r2SCAN run on Cs2Li3Br5 [C2/m] finished: volume = 31.5 Å³ per atom
r²SCAN-L run on Al2SnSe [I-42d] finished: volume = 26.9 Å³ per atom
PBEsol run on Mo3W3Si2 [R32] finished: volume = 14.5 Å³ per atom
PBEsol run on SrCaAg4 [C2] finished: volume = 23.4 Å³ per atom
PET-OMAD-S (machine-learned potential) run on Ag4Pd2InSb [Immm] finished: volume = 17.4 Å³ per atom
GAM run on ZnCdSn2Sb4 [I-4] finished: volume = 36.4 Å³ per atom
r2SCAN run on AgIn2PSe2 [I-4m2] finished: volume = 27.3 Å³ per atom
WC run on Pb3ZnSTe2Se [Pm] finished: volume = 29.3 Å³ per atom
PET-MAD-S 1.6 (machine-learned potential) run on InHf2Zr3N4 [C2/m] finished: volume = 14.7 Å³ per atom
LDA run on Ag3ScAl2O6 [C2/m] finished: volume = 11.4 Å³ per atom
HISS run on Ir2AuZn3 [P2/m] finished: volume = 14.0 Å³ per atom
r2SCAN run on Ta2Nb2C3 [R-3m] finished: volume = 12.4 Å³ per atom
rev-vdW-DF2 run on Bi6Se4S2Te3 [Cm] finished: volume = 30.2 Å³ per atom
r2SCAN run on Mg8Au3Sn2 [Cmmm] finished: volume = 22.3 Å³ per atom
MACE-MPA-0 (machine-learned potential) run on HfAl2Ga [F222] finished: volume = 16.8 Å³ per atom
PET-OMat-S (machine-learned potential) run on BeZnCd8S4Te6 [Pm] finished: volume = 30.0 Å³ per atom
MACE-MPA-0 (machine-learned potential) run on Lu2Sc4Zn5Si [C2/m] finished: volume = 19.2 Å³ per atom
PBEsol run on Mg3S2Se [Cc] finished: volume = 23.7 Å³ per atom
HSE06 run on Y2OsNiGe4 [Pm] (remark: doubtful: this method may have relaxed the cell to another structure than the given one) finished: volume = 18.5 Å³ per atom
MS0 run on SrMoO4 [I41/amd] finished: volume = 17.0 Å³ per atom [experiment: SrMoO4 (I41/a): volume 14.59 Å³/atom (diffraction)]
SOGGA run on YAuAgIn [Imm2] finished: volume = 20.1 Å³ per atom
PBEsol run on MnIr2Ga4 [C2/m] finished: volume = 14.9 Å³ per atom
SevenNet-l3i5+D3(BJ) (machine-learned potential) run on La2Si2O7 [C2/m] finished: volume = 14.7 Å³ per atom [experiment: La2Si2O7 (P-1): volume 13.17 Å³/atom (diffraction)]
r2SCAN run on Pb2AuI7 [P-1] finished: volume = 41.0 Å³ per atom
r2SCAN run on Mg3CdS3Se [Pmmm] finished: volume = 19.0 Å³ per atom
HSE06 run on OsBiSe [P2_1/c] finished: volume = 20.9 Å³ per atom
PBEsol run on CrIr2Rh [I-4m2] finished: volume = 13.3 Å³ per atom
r2SCAN run on Mg6S5Se [R3] finished: volume = 23.1 Å³ per atom
r2SCAN run on BaSrMg10Ni4 [C2/m] finished: volume = 22.0 Å³ per atom
PET-OMat-S (machine-learned potential) run on Ir3Ni [Pmmm] finished: volume = 13.7 Å³ per atom
SevenNet-0 (machine-learned potential) run on SrMg2PtGa [I4mm] finished: volume = 23.7 Å³ per atom
r2SCAN run on LaSnO [P4/nmm] finished: volume = 23.5 Å³ per atom